Calculated properties

When rhombohedral GeTiO3 in No. 148 is calculated with DFT (PBE), the min. optical phonon freq. at Γ (imag. as negative) is 112.6 1/cm.
When cubic MgFeTi4O8 in No. 216 is calculated with DFT (PBEsol) (remark: doubtful), the near-Fermi-level density of states (DOS, window half-width ≈ 0.4 eV) is 0.607 states/eV per atom and the largest single-site spin moment (m_max) is 3.106 μB.
When monoclinic GaB3N4 in No. 12 is calculated with r2SCAN+D3(BJ), the orientationally averaged effective hole mass (harmonic average) is 0.793 m_0.
We ran DFT (r2SCAN) on orthorhombic MgZnO2 in No. 26 (-0.8% uniaxial deformation along [100]) and found that its calculated smallest direct gap is 2.637 eV. When MgZnO2 (alloy, P63mc) is measured, the band gap is 4.5 eV (film).